First-principles data

Crystal; Symmetry; Functional; Calculated widest gap near the Fermi level [eV]; Calculated gap between filled and empty levels [eV]; experiment
cubic BaSnO3; Pm-3m; LAK; 1.892; 1.892; band gap 2.97 eV (cubic perovskite, single crystal, 300 K, STEM-EELS)